DFT results

Q: What does DD-r2SCANH give for Na$_{3}$AuSe$_{2}$ (space group R$\bar{3}$c, no. 167)?
A: The calculated min. direct gap is 4.373 eV.

Q: What does evGW0@r2SCAN give for HfSn$_{3}$S$_{6}$Se$_{2}$ (space group C2/m, no. 12)?
A: The calculated min. direct gap is 1.399 eV.

Q: What does HSE06 give for CsCuS (space group Cmcm, no. 63) (+2.4% uniaxial strain along [010])?
A: The calculated min. direct gap is 2.689 eV.

Task: estimate the HSE06 result for MgCd$_{2}$ZnO$_{4}$ (space group Pmm2, no. 25).
Answer: calculated min. direct gap 1.922 eV

Task: estimate the r2SCAN0 result for In3Ga3P4As2 (space group P3m1).
Answer: calculated min. direct gap 1.871 eV

Task: estimate the PBEsol0 result for CdTlAsSe (space group R3m).
Answer: calculated min. direct gap 0.563 eV

Q: What does HSE06 give for Sr$_{2}$BiNbO$_{6}$ (space group R$\bar{3}$, no. 148)?
A: The calculated min. direct gap is 3.113 eV.

Task: estimate the r2SCAN+SOC result for HgZn$_{4}$Se$_{4}$Te (space group Imm2, no. 44).
Answer: calculated min. direct gap 0.746 eV

Q: What does BLYP give for Sr$_{3}$Y$_{4}$O$_{9}$ (space group R3, no. 146)?
A: The calculated min. direct gap is 3.979 eV.

Task: estimate the QSGW result for Ge$_{2}$SSe$_{3}$ (space group Cm, no. 8) (-1.2% biaxial strain in the (001) plane).
Answer: calculated min. direct gap 3.215 eV

Q: What does HSE06 give for Cd$_{3}$Mg$_{2}$SeTe$_{4}$ (space group I$\bar{4}$m2, no. 119)?
A: The calculated min. direct gap is 1.910 eV.

Q: What does LAK give for Rb$_{2}$GeCl$_{2}$Br$_{4}$ (space group C2/m, no. 12)?
A: The calculated min. direct gap is 1.506 eV.

Task: estimate the HSE06 result for InGa$_{2}$AlSb$_{4}$ (space group Amm2, no. 38) (-3% biaxial strain in the (100) plane).
Answer: calculated min. direct gap 0.671 eV, strain energy per atom 20.00 meV atom⁻¹ and half-trace of the in-plane stress tensor (compression negative) -3.634 GPa

Task: estimate the DD-r2SCANH result for RbMgSbBr6 (space group P312).
Answer: calculated min. direct gap 4.969 eV

Q: What does HSE06 give for SrCoO$_{6}$Br (space group P312, no. 149) (on the lattice of SrCoO6I)?
A: The calculated min. direct gap is 3.423 eV.

Task: estimate the r2SCAN-L result for Cs$_{2}$LiAlCl$_{6}$ (space group P$\bar{3}$m1, no. 164).
Answer: calculated min. direct gap 5.234 eV

Q: What does HSE06 give for Zn3TeS2 (space group I212121) (+1% biaxial strain in the (001) plane)?
A: The calculated min. direct gap is 1.979 eV.

Q: What does LDA (VWN) give for Ca$_{4}$BiSe$_{2}$I (space group I4/mmm, no. 139)?
A: The calculated min. direct gap is 1.035 eV.

Task: estimate the r2SCAN+D3(BJ)-ATM result for Sr$_{3}$Sc$_{2}$O$_{5}$Se (space group P4/mmm, no. 123) (on the lattice of Sr3Sc2O5Te).
Answer: calculated min. direct gap 3.524 eV

Q: What does HSE06 give for In$_{3}$AlPSb$_{3}$ (space group Amm2, no. 38)?
A: The calculated min. direct gap is 0.417 eV and the hole eff. mass (directional harmonic avg.) is 0.097 m0.

Q: What does HSE06 give for bismuth(III) sulfide (space group R$\bar{3}$c, no. 167)?
A: The calculated min. direct gap is 2.027 eV.
In experiments on Bi2S3 (Pnma), the smallest direct gap is 1.7 eV (electrodeposited film).

Task: estimate the HSE06 result for CsAlSi (space group P$\bar{6}$m2, no. 187).
Answer: calculated min. direct gap 1.005 eV

Q: What does HSE12+SOC give for BaSrLu$_{2}$Se$_{6}$ (space group Cm, no. 8) (on the lattice of BaSrSc2Se6)?
A: The calculated min. direct gap is 3.147 eV.

Q: What does r2SCAN0 give for BiScS$_{3}$ (space group P2$_{1}$/m, no. 11) (on the lattice of BiInS3)?
A: The calculated min. direct gap is 3.114 eV.

Q: What does GW (G₀W₀@PBE) give for bismuth selenobromide (space group P2$_{1}$/m, no. 11)?
A: The calculated min. direct gap is 2.447 eV.
In experiments on BiSeBr (Pnma), the smallest direct gap is 1.54 eV (film, room-temperature photoluminescence peak).

Task: estimate the HSEsol result for ZrAgIn (space group F$\bar{4}$3m, no. 216) (remark: doubtful: the gap is so narrow that the bands may be crossed or inverted).
Answer: calculated min. direct gap 0.251 eV

Q: What does HSE06 give for rock-salt cesium iodide?
A: The calculated min. direct gap is 4.815 eV.
When CsI (Pm-3m) is measured, the band gap is 6.2 eV.

Task: estimate the CAM-B3LYP result for CsSnGaF6 (space group P1) (-2.4% uniaxial strain along [001]) (remark: doubtful: this method may have relaxed the cell to another structure than the given one).
Answer: calculated min. direct gap 9.158 eV

Task: estimate the WC result for KSnP (space group P3m1, no. 156).
Answer: calculated min. direct gap 0.818 eV

Task: estimate the r2SCAN0 result for TiAuIn (space group F$\bar{4}$3m, no. 216) (+3% biaxial strain in the (001) plane).
Answer: calculated min. direct gap 1.640 eV

Task: estimate the r2SCAN+D3(BJ) result for cinnabar-type HgSe (space group P3221) (+3% biaxial strain in the (11-20) plane).
Answer: calculated min. direct gap 1.262 eV
In experiments on unstrained HgSe (F-43m), the band gap is 0.0 eV (zero-gap material).

Q: What does HSE06 give for Sn2TaNbO7 (space group Cm) (+3% uniaxial strain along [001])?
A: The calculated min. direct gap is 2.819 eV.